{"formula": "M'-LuTaO4", "sg": "P2/c", "xc": "DFT (PBEsol)", "volume [Å³/atom]": 12, "experiment": "volume = 11.92 Å³/atom (diffraction)"}
{"formula": "monoclinic platinum ditelluride", "sg": "#12", "xc": "PBE+D3(BJ)", "volume [Å³/atom]": 24, "experiment": "PtTe2 (P-3m1): volume = 24.43 Å³/atom (diffraction)"}
{"formula": "rhombohedral RbKSn2O3", "sg": "#166", "xc": "DFT (PBEsol)", "volume [Å³/atom]": 22}
{"formula": "tetragonal Mg2SnZnO4", "sg": "#123", "xc": "RPBE", "volume [Å³/atom]": 12}